DFT results

Sr2Sn (Pnma, no. 62); r2SCAN; energy of formation -0.8 eV per atom
low-temperature Mn4Al11, spin polarisation off; r2SCAN; energy of formation -0.2 eV per atom [experiment: Mn4Al11 (P-1): formation enthalpy -318.1 kJ/mol]
Tb3Se4 (I-43d); r2SCAN; energy of formation -2.1 eV per atom
ZrSnO4 (P2/c, no. 13); r2SCAN; energy of formation -2.8 eV per atom